First-principles data

Au₈Zn₂Mg (No. 12) by HISS => cell volume per atom 17 Å^3/atom
BaSr₃O₈ (No. 69), -1% uniaxial strain parallel to [001] by HSE06 => calculated minimum direct band gap 4.192 eV, strain energy 0.975 meV atom⁻¹, applied uniaxial stress (σ > 0 for tension) -1.818 GPa
Cu₆Hf₂TaAs₆ (No. 162), under biaxial strain of +3% in the (112̄0) plane by optPBE-vdW => DOS within ~0.4 eV of E_F 0.395 states/eV per atom, strain energy 13.45 meV atom⁻¹, mean biaxial stress (tension positive) 4.190 GPa
MnNi₇ (No. 225), under 16 GPa by HSEsol => DOS within ~0.2 eV of E_F 0.404 states/eV per atom, electron spin polarization in an energy window around E_F -48.38 %, maximum site-projected spin moment 3.752 μB
CoSc₂O (No. 166), -3% strain along [0001], no Poisson relaxation by PBEsol+DMFT => max. long-lived d moment (PM state) 0.223 μB, maximum equal-time d-shell moment 1.413 μB, quasiparticle mass renormalization 1.253
aluminium nitride (No. 160) by MACE-MPA-0 (machine-learned potential) => cell volume per atom 11 Å^3/atom; vs lab value: AlN (P63mc): volume 10.43 Å³/atom (diffraction)
Ga₂AlSb₃ (No. 22) by PBEsol => ΔH_f 0.0 eV atom⁻¹
Ba₃P₂O₂Se₆ (No. 164) by r²SCAN => ΔH_f -1.7 eV atom⁻¹
Na2ReF6 (P-3m1) by PBEsol => frequency of the lowest Γ-point optical mode (negative values denote imaginary frequencies) -107.6 cm⁻¹
In₄GaYN₆ (No. 143) by SevenNet-l3i5+D3(BJ) (machine-learned potential) => Voigt–Reuss–Hill shear modulus 47.32 GPa, Hill-averaged Young's modulus 127.0 GPa, C11 202.7 GPa, C12 114.6 GPa, C13 93.67 GPa, C33 198.2 GPa
AuCu3-type uranium trialuminide, +0.75% uniaxial strain parallel to [001] by SevenNet-0 (machine-learned potential) (remark: not the ground state) => cell volume per atom 19 Å^3/atom; vs lab value: unstrained UAl3 (Pm-3m): volume 19.23 Å³/atom (diffraction)
SrCu2O2 (I41/amd) by HSE06 => calculated minimum direct band gap 3.210 eV; vs lab value: band gap 3.3 eV (tetragonal, direct)
Cs2KHS2O8 (C2/m) by MACE-MPA-0 (machine-learned potential) => frequency of the lowest Γ-point optical mode (negative values denote imaginary frequencies) -371.0 cm⁻¹
Ca₂Bi₂O₇ (No. 12) by r²SCAN => theoretical density 5.245 g/cc, mean nearest-neighbor separation 2.056 Å, cell parameter a 7.120 Å, unit cell dimension b 9.988 Å, cell length c 5.531 Å, angle between the a and c axes of the conventional cell 100.8 degrees
Ba₂CoAl (No. 160) by PET-OMat-S (machine-learned potential) (remark: without LO-TO splitting) => maximum zone-center phonon frequency (no LO-TO splitting) 263 cm⁻¹
Sc2NiAlO6 (R3) by SevenNet-l3i5 (machine-learned potential) => C44 50.49 GPa, Poisson's ratio (Hill) 0.339, longitudinal sound velocity v_l (polycrystalline) 7.054 km s⁻¹, polycrystalline shear wave velocity 3.478 km s⁻¹, θ_D from elastic constants 530.7 K